Q: What does PBE give for CsRbMg2I6 (P-6m2)?
A: The density ρ is 3.977 g/cc, the average nearest-neighbor distance is 3.187 Å, the a is 8.348 Å, the lattice parameter c is 7.115 Å and the I-site bond length averaged over the 2 nearest neighbours is 2.940 Å.

Q: What does PET-OMAD-S (machine-learned potential) give for cubic barium metatitanate (Pm-3m) (uniaxial strain ε = -1.2% along [111])?
A: The volume is 12.5 Å³/atom.
Measurements on unstrained BaTiO3 (Pm-3m) find a volume of 12.86 Å³/atom (diffraction).